Zn2Si2AsP3 (C2), (001) surface | r²SCAN | surface energy: 1.0 J m⁻²
Sn(SCN)F (Pnma, orthorhombic), Cs at an interstitial site | r2SCAN+rVV10, against HSE06's band edges | donor transition level below the conduction band minimum: 0.95 eV | min(E_T − E_V, E_C − E_T) for the deepest defect level: 0.95 eV
VFe14Ge (Cmmm, orthorhombic) | r²SCAN | shear modulus: 70 GPa | elastic modulus: 183 GPa
Ba3InN (100) surface (C2/m, monoclinic) | r²SCAN | surface energy: 0.3 J m⁻²
Gd4N2Se3 (C2/m, monoclinic), ion: Cu, by: interstitial, directions: 1 | a search for hops corrected in HSE06 (with a learned potential, which alone relaxed some or all structures) (remark: here with no correction for the supercell's size) | lowest barrier to long-range interstitial Cu migration with the HSE06 hybrid functional: 0.883 eV
Cu2Mo3Se4 (P-1, triclinic) | RPBE | RPBE-calculated oxygen adsorption energy ΔE_O*: 1.07 eV | E_ads of CO (RPBE): -1.02 eV | DFT-RPBE adsorption energy of atomic oxygen minus that of CO: 2.09 eV
CrNiRh2 (P4/mmm, tetragonal) | r²SCAN | magnetic moment: 0.2 Bohr magnetons per atom
NbCoSn (F-43m, cubic) | r²SCAN | crystallographic density D_x: 8.62 g/cm^3 | formation energy ΔE_cp relative to the most competing phases: -157 meV/atom | E_coh per atom: 5.11 eV atom⁻¹ [experiment: density 8.54 g/cm³ (MgAgAs type, X-ray density)]
TaV2C (C2221, orthorhombic) | r²SCAN | heat of formation: -0.4 eV atom⁻¹
CdGa4Sb4Se (Imm2, orthorhombic) | r²SCAN | cell volume per atom: 29 Å^3/atom
gallium(III) phosphide (110) surface | r2SCAN+rVV10 | ionization energy: 5.5 eV [experiment: ionisation energy 6.01 eV ((110) face)]
YCuGa2 (Cmmm, orthorhombic) | r²SCAN | shear modulus: 54 GPa | elastic modulus: 135 GPa
Li2AgIn2 (R-3m, rhombohedral) | r²SCAN | average formation energy E_f for a vacancy set: 0.21 eV
TmAl2 (Fd-3m) | r²SCAN | cell volume per atom: 19 Å^3/atom
zinc(II) selenide | G₀W₀@r2SCAN | computed electronic energy gap E_g in the G0W0 approximation: 2.81 eV [experiment: band gap 2.58 eV (298 K, direct)]
zincblende indium(III) nitride | r²SCAN | magnetic moment: 0.0 Bohr magnetons per atom
MgMnTi2O6 (R3, rhombohedral) | r2SCAN+U+rVV10 | crystallographic density D_x: 4.29 g/cm^3 | formation energy ΔE_cp relative to the most competing phases: 3 meV/atom
KRhSn (P4/nmm), (001) surface | r²SCAN | work function: 1.7 eV
SrPtGe3 (I4mm), pH: 7 | a Pourbaix diagram (r2SCAN, with tabulated energies of ions and oxides) | energy above the Pourbaix hull at pH = 7 and E = −0.5 V: 0.760 eV atom⁻¹ | fraction of non-O, non-H atoms dissolved or released as gas at pH 7 and −0.5 V: 70 % | PBR based on oxygen-containing solid products (pH 7, −0.5 V): 0.00
silicon dioxide (Ibam, orthorhombic), vanadium on the Si site | the study of a defect (r2SCAN, against HSE06's band edges) | defect formation energy for a midgap Fermi level, minimized over the allowed atomic chemical potentials: 1.20 eV
BaSm2Te4 (Pnma), (100) surface | r²SCAN | surface energy: 0.4 J m⁻²
ScRu2Sb (110) surface (Fm-3m, cubic) | r²SCAN | work function: 4.0 eV
PbGa2I6 (2-1-16) surface (R3, rhombohedral) | r2SCAN+rVV10 | surface energy: 0.2 J m⁻²
spinel nickel germanate (100) surface | r2SCAN+U (remark: with the NH3 split) | E_ads(NH3) on a metal or metalloid ion: -1.67 eV
LaBiO2I2 (Pmma) | optB86b-vdW | computed bandgap energy: 2.5 eV
Y4ZnSi3 (Pmm2, orthorhombic), He at an interstitial site | r²SCAN | single-atom helium binding energy in the host: -1.42 eV | effective volume of one added helium atom: 3.2 Å3 | ΔM_tot of the cell on adding one He atom: -0.39 Bohr magnetons
Zr3TiN4 (Pm-3m) | r²SCAN | crystallographic density D_x: 6.80 g/cm^3 | E_coh per atom: 7.00 eV atom⁻¹ | DOS at the Fermi level: 0.371 per eV per atom
Ta2V3Mn (10-17) surface (R-3m, rhombohedral), spin polarisation off | GGA-PBEsol | surface energy: 3.6 J m⁻²
Y2Ge5 (Pmmn, orthorhombic), Sb at infinite dilution | r²SCAN | enthalpy of solution of Sb: -0.71 eV | heat of solution of antimony at its solubility limit: 0.02 eV | change in supercell volume due to one Sb atom: 7.4 Å3
CaLa3Te4 (Cmmm) | r2SCAN+rVV10 | crystallographic density D_x: 6.04 g/cm^3 | formation energy ΔE_cp relative to the most competing phases: 25 meV/atom | E_coh per atom: 4.95 eV atom⁻¹ | DOS at the Fermi level: 0.54 per eV per atom
Pd3Cu13 (Amm2, orthorhombic) | r²SCAN | shear modulus: 54 GPa | elastic modulus: 145 GPa
Ag8GaRh7S16 (C2/m, monoclinic) | r2SCANh | computed bandgap energy: 1.8 eV